Within HSE, Al₃PAs₂ in #119 (+1.6% biaxial strain in the (110) plane) is found to have a volume of 22.4 Å³/atom. When unstrained AlN (P63mc) is measured, the volume is 10.43 Å³/atom (diffraction). B1 AlN (+0.8% uniaxial strain along [111]) was studied in LDA, where its volume equals 8.2 Å³/atom. Within r²SCAN, MgCd₂Hg₃Te₆ in #156 is found to have a volume of 35.1 Å³/atom. Within Stillinger-Weber (force field), CdZn₃Se₄ in #160 is found to have a volume of 23.9 Å³/atom. Within MACE-MPA-0 (machine-learned potential), AgBi₃S₆ in #2 is found to have a volume of 25.3 Å³/atom. Within SCAN, half-Heusler TiIrAs is found to have a volume of 16.7 Å³/atom. Within PET-MAD-S 1.6 (machine-learned potential), Be₂CdZnSe₄ in #38 is found to have a volume of 21.2 Å³/atom. Within HSE, SrCaAuSb in #216 (+0.75% uniaxial strain along [100]) is found to have a volume of 28.8 Å³/atom. Within r²SCAN, V4WRu in Cmmm (-2% biaxial strain in the (001) plane) is found to have a volume of 13.3 Å³/atom. CuAlSeS in #8 was studied in MS-B86bl, where its volume equals 20.4 Å³/atom. Within LDA, Ge₂Sn₃ in #160 is found to have a volume of 28.4 Å³/atom. TaWV₂Ge₂ in #99 was studied in HSE, where its volume equals 14.7 Å³/atom.